First-principles data

* ordered Ge$_{1.5}$Si$_{1.5}$C$_2$ in Imm2, #44, sheared by +2.25% between the [010] and [100] axes: LDA theoretical band gap 0.00 eV
* LaEu2Al6Ge6 in P-31m: r2SCAN total magnetic moment per atom 0.94 μB/atom
* Ti$_3$C$_2$Si in P6$_3$/mmc, #194: PBEsol volume per atom 11.7 Å^3/atom; vs experiment: volume = 12.06 Å³/atom (diffraction)
* AgZn5 in Cmmm: r2SCAN lattice parameter along the a axis 3.872 Å, b lattice parameter 11.84 Å, c-axis lattice parameter 3.843 Å, ρ 8.198 g/cm^3, average nearest-neighbor distance ⟨d$_{NN}$⟩ 2.701 Å